DFT results

PBE0@PBE gives the (100) face of tetragonal niobium oxyphosphate [P4/nmm] (16.1 Å slab) a theoretical energy band gap of 5.2 eV. PW91 predicts that monoclinic CsCrAs2Te7 [C2] has a theoretical energy band gap of 0.3 eV. DFT-HSE06 predicts that PaO2 [Fm-3m] has a theoretical energy band gap of 0.0 eV. DFT (LDA) predicts that trigonal Sn2SiGe3 [P3m1] has a theoretical energy band gap of 0.0 eV. In experiments on bulk LiCl (NaCl structure, Fm-3m), the band gap is 9.4 eV. PW91 gives the (001) face of rock-salt lithium chloride (15.4 Å slab) a theoretical energy band gap of 5.9 eV. DFT (LDA) predicts that the (11-20) face of trigonal ordered HgSe0.5Te0.5 [P3m1] (6.6 Å slab) has a theoretical energy band gap of 1.0 eV. As measured, Si0.5Ge0.5 (alloy, amorphous) has an optical gap of 1.43 eV (film, hydrogenated a-Si,Ge:H, about 50 at.% Ge, magnetron sputtered, Tauc plot). GFN1-xTB (tight binding) gives zinc-blende SiGe [F-43m] a theoretical energy band gap of 0.3 eV. DFT (LDA) predicts that a (0001) film of SiO2 (about 9 Å thick, with S for the outermost O) has a theoretical energy band gap of 2.8 eV. HSE06@PBE predicts that a freestanding sheet of Bi2BrICl4 has a theoretical energy band gap of 3.9 eV. Measurements on MoO3 (Pnma) find a band gap of 3.0 eV (orthorhombic layered). DFT-r2SCAN gives orthorhombic molybdenum(VI) oxide a theoretical energy band gap of 2.1 eV. DFT-r2SCAN predicts that the (001) face of orthorhombic Pb3SSe2 [Immm] (6.4 Å slab) has a theoretical energy band gap of 0.0 eV. DFT-PBEsol predicts that tetragonal CaPbB4C4 [I422] has a theoretical energy band gap of 0.1 eV. WC predicts that the (11-20) face of rhombohedral AuAg [R-3m] (5.8 Å slab) has a theoretical energy band gap of 0.0 eV. HSE06@PBE gives a freestanding sheet of hexagonal ordered In0.5Ga0.5Se [P63mc] (2 ML) a theoretical energy band gap of 1.7 eV. DFT-PBEsol gives the (010) surface of Na3In2CoO6 [C2/m] (14.1 Å film) a theoretical energy band gap of 0.5 eV. When Si (Fd-3m) is measured, the band gap is 1.11 eV (cubic). PBE0 gives silicon a theoretical energy band gap of 1.9 eV.